Computed values

Measurements on C6H2Br2N2O (P212121) at ambient pressure find a volume of 13.87 Å³/atom (200 K, diffraction).
Q: What does r2SCAN+D3(BJ)-ATM give for C6H2Br2N2O [P212121] (2 GPa)?
A: The volume is 13 A^3/atom.

In the lab, unstrained SrGaSiH (P3m1) shows a volume of 19.00 Å³/atom (diffraction).
Task: estimate the PBEsol result for SrGaSiH [P3m1] (under biaxial strain of -2.4% in the (10-10) plane).
Answer: volume 18 A^3/atom

Q: What does r2SCAN give for ScAgZn6 [Cmmm] (P4/mmm order)?
A: The volume is 16 A^3/atom.

Q: What does r2SCAN give for Nb15Ga [Pm-3m]?
A: The volume is 18 A^3/atom.

Task: estimate the GFN1-xTB (tight binding) result for ordered Sn0.5Ge0.5 [C2/m].
Answer: volume 28 A^3/atom

Task: estimate the Stillinger-Weber (force field) result for Cd3ZnSe4 [R3m].
Answer: volume 26 A^3/atom

Task: estimate the BEEF-vdW result for Pt5Au3 [R-3m].
Answer: volume 17 A^3/atom

Q: What does SevenNet-0 (machine-learned potential) give for Sc3Ga [Immm]?
A: The volume is 22 A^3/atom.

Task: estimate the rev-vdW-DF2 result for GeSbTe3 [P21/m].
Answer: volume 30 A^3/atom

In the lab, TlF (Pma2) shows a volume of 21.63 Å³/atom (diffraction).
Task: estimate the rev-vdW-DF2 result for TlF [Cmcm].
Answer: volume 23 A^3/atom

Task: estimate the PBEsol result for Y9Al3SO2 [P-3m1] (+1.5% uniaxial strain along [0001]).
Answer: volume 22 A^3/atom

Q: What does r2SCAN give for Li4WO5 [I4]?
A: The volume is 9 A^3/atom.

In the lab, Nb (Im-3m) shows a volume of 18.56 Å³/atom (diffraction).
Q: What does PET-MAD-S 1.6 (machine-learned potential) give for Nb [Im-3m]?
A: The volume is 18 A^3/atom.

Task: estimate the PET-OMat-S (machine-learned potential) result for ordered NiGe0.5Si0.5 [P4/nmm] (under biaxial strain of -1.5% in the (001) plane).
Answer: volume 12 A^3/atom

Task: estimate the PET-OMat-S (machine-learned potential) result for WCrNi6 [Pmm2].
Answer: volume 11 A^3/atom

Experimentally, CsSnF3 (P21/c) has a volume of 22.72 Å³/atom (296 K, diffraction).
Task: estimate the PBEsol result for CsSnF3 [R3c].
Answer: volume 22 A^3/atom

Task: estimate the SevenNet-l3i5 (machine-learned potential) result for RbKCuP [P21/m].
Answer: volume 28 A^3/atom

Experiment gives MgIn2S4 (Fd-3m) a volume of 21.80 Å³/atom (diffraction).
Q: What does rev-vdW-DF2 give for MgIn2S4 [P63mc]?
A: The volume is 24 A^3/atom.

Q: What does MACE-MPA-0 (machine-learned potential) give for BaPbHfNbO6 [P4/nmm]?
A: The volume is 14 A^3/atom.

Q: What does r2SCAN give for ordered CdSe0.5Te0.5 [P-4m2]?
A: The volume is 32 A^3/atom.

Task: estimate the HSE06+D3(BJ) result for Zr3Se2Te4 [P-3m1] (under biaxial strain of -2.25% in the (0001) plane).
Answer: volume 25 A^3/atom

As measured, MnRh (Pm-3m) has a volume of 14.10 Å³/atom (diffraction).
Task: estimate the PBEsol result for MnRh [Pm-3m].
Answer: volume 13 A^3/atom

Q: What does r2SCAN give for Ca4Au2S [P21/m]?
A: The volume is 29 A^3/atom.

Q: What does PBEsol give for NaAgI6 [P-1] (+0.75% biaxial strain in the (001) plane)?
A: The volume is 41 A^3/atom.

Task: estimate the PET-OMat-S (machine-learned potential) result for CoCuAl4O8 [F-43m].
Answer: volume 10 A^3/atom

Task: estimate the HSE06 result for ordered GaAs0.2Sb0.8 [I-4] (under biaxial strain of +0.75% in the (110) plane).
Answer: volume 28 A^3/atom

Q: What does PBEsol give for Ba3GeAlSn2 [Imm2] (-4.5% [100] uniaxial strain)?
A: The volume is 33 A^3/atom.

In experiments on RuO2 (P42/mnm), the volume is 10.46 Å³/atom (diffraction).
Task: estimate the GFN1-xTB (tight binding) result for RuO2 [C2/m].
Answer: volume 11 A^3/atom

In the lab, unstrained ZnSe (F-43m) shows a volume of 22.76 Å³/atom (diffraction).
Task: estimate the HSE06 result for ZnSe [P42/mnm] (under biaxial strain of +1.5% in the (100) plane).
Answer: volume 25 A^3/atom

When Ba2MnTeO6 (Fm-3m) is measured, the volume is 13.82 Å³/atom (2 K, diffraction).
Q: What does r2SCAN give for Ba2MnTeO6 [P4/mmm] (P4/mmm site ordering, fraction of unlike pairs = 33%)?
A: The volume is 14 A^3/atom.

Q: What does GFN1-xTB (tight binding) give for WCo3Si5 [I-4m2] (+1.6% biaxial strain in the (001) plane)?
A: The volume is 15 A^3/atom.

Q: What does PBEsol give for Ta3Pb [I-42m] (under biaxial strain of -3% in the (110) plane)?
A: The volume is 19 A^3/atom.